Calculated properties

PBEsol predicts that La2CdSi2 (Immm) has an aggregate compressional wave velocity VP of 4.296 km s⁻¹, an aggregate shear-wave velocity VS of 2.370 km s⁻¹ and a θD^el of 273.2 K.
TM predicts that ordered PbS0.8Te0.2 (#156) has an average electron effective mass of 0.78 m0.
PET-MAD-S 1.6 (machine-learned potential) gives nickel sulphide (#225) a V/N of 12.9 Å^3/atom. In the lab, NiS (R3m) shows a volume of 13.96 Å³/atom (diffraction).
PBEsol gives CsAuBr6 (#148) (remark: doubtful) a static relative permittivity of 11.2.
r²SCAN predicts that BeCdSe2 (Pmc21) has a frequency of the lowest Γ-point optical mode (negative values denote imaginary frequencies) of 44.09 cm⁻¹, a κl,avg (300 K) of 8.651 W m-1 K-1 and an isotropic average of the lattice thermal conductivity tensor at 300 K in the absence of isotopic disorder of 8.948 W m-1 K-1.
HISS gives Ti3Cu4 (#139) (uniaxial [001] strain of +1%) a calculated VBM–CBM gap of 0.00 eV.
WC gives LaRuC2 (#63) (remark: doubtful: it includes the strain energy of another functional's geometry) an E_form of -0.22 eV per atom.
SCAN predicts that ordered Cs0.5Rb0.25K0.25F (#10) (remark: doubtful: it includes the strain energy of another functional's geometry) has an E_form of -2.88 eV per atom.
PBEsol predicts that ordered ZnS0.5Te0.5 (#160) ([0001], [1-100] shear strain component = +5.4%) has an energy relative to the unstrained structure of 5.167 meV per atom and a shearing stress of 1.323 GPa.
r2SCAN+SOC predicts that ZnIn2SiP4 (#121) has a calculated minimum direct energy gap of 1.865 eV.
r²SCAN gives Sr2AuO2Cl (#166) (remark: without LO-TO splitting) a highest Γ-point phonon frequency of 598 cm⁻¹.
r²SCAN gives Tl2SnPbBr6 (#146) (remark: without LO-TO splitting) a highest Γ-point phonon frequency of 153 cm⁻¹.
HISS gives PbBrI (#166) (under 2 GPa) a calculated VBM–CBM gap of 2.88 eV.
r²SCAN gives Zr2TiFe3 (R-3m) (remark: doubtful) an average DOS within approximately ±0.2 eV of the Fermi level of 0.670 states/eV per atom, a DOS spin polarization near EF of 26.92 % and a maximum site-projected spin moment of 2.387 μ_B.
MACE-MPA-0 (machine-learned potential) predicts that MgY4Se7 (#8) (uniaxial [010] strain of +1%) has an energy relative to the unstrained structure of 0.761 meV per atom and an applied uniaxial stress (σ > 0 for tension) of 0.952 GPa.
PBEsol predicts that Sc2PdSi2 (#127) has a bulk modulus K of 129 GPa.
r²SCAN gives BaMgZnGa2 (#22) a V/N of 23.7 Å^3/atom.
AM05 gives NaAg3Cl3Br (#123) an average high-frequency dielectric constant of 4.732 and an isotropically averaged refractive index n(λ → ∞) of 2.175.
r²SCAN predicts that Heusler NbCo2Al (Fm-3m) (-0.8% biaxial strain in the (001) plane) has an average DOS within approximately ±0.2 eV of the Fermi level of 0.210 states/eV per atom, a mean magnitude of the group velocity on the Fermi surface of 4.521 10⁵ m/s, a DOS spin polarization near EF of 99.98 %, a maximum site-projected spin moment of 1.180 μ_B, an energy relative to the unstrained structure of 1.690 meV per atom and a mean in-plane stress σ∥ (positive = tensile) of -2.607 GPa. Experiment gives unstrained NbCo2Al (Fm-3m) an ordered moment of 0.67 μB (for Co).
LDA+SOC predicts that ordered Cd0.75Hg0.25S0.5Te0.5 (#156) (under 6 GPa) has a calculated VBM–CBM gap of 0.00 eV.
PBEsol gives LuGaO3 (#155) an E_form of -2.66 eV per atom.
r²SCAN predicts that TaZnGaGe (#119) has an E_form of -0.06 eV per atom.
r²SCAN gives Au3In2Sn (#155) an E_form of -0.10 eV per atom.
r2SCAN0 predicts that wurtzite cadmium(II) selenide (#186) (under biaxial strain of -1% in the (0001) plane) has a calculated minimum direct energy gap of 2.602 eV. Experimentally, unstrained CdSe (hexagonal, P63mc) has a band gap of 1.74 eV.
HSE06 predicts that WRuN2 (#156) (remark: doubtful: it relaxed to a cell whose proportions differ from the given one's by over 8%) has a θD^el of 386.9 K.
HSE06+D3(BJ) gives C2ClNO (#2) a V/N of 18.3 Å^3/atom.
HSE06 predicts that Sc3Mn2Zn (P4/mmm) (remark: doubtful) has a GH of 43.08 GPa, a Hill Young's modulus EH of 106.1 GPa, a c11 of 91.78 GPa, a c12 of 50.07 GPa, a c13 of 54.08 GPa and a c33 of 92.58 GPa.
r²SCAN predicts that caesium lead bromide (#140) ((110) plane strained biaxially by +1.6%, remaining dimensions unchanged) has a mean nearest-neighbour (NN) spacing of 3.173 angstrom, a min. Pb–1NN distance of 2.998 angstrom and a distance from lead to the furthest atom in its first coordination sphere of 3.061 angstrom.
PBEsol predicts that SrNiGeZn2 (#63) has an E_form of -0.32 eV per atom.
SevenNet-0 (machine-learned potential) predicts that ScInSSe (#160) has an E_form of -1.25 eV per atom.
HSE06 predicts that Mg5Pd (#123) (remark: without LO-TO splitting) has a highest Γ-point phonon frequency of 271 cm⁻¹.
PBEsol predicts that MgZn2As2 (#164) has an E_form of -0.31 eV per atom.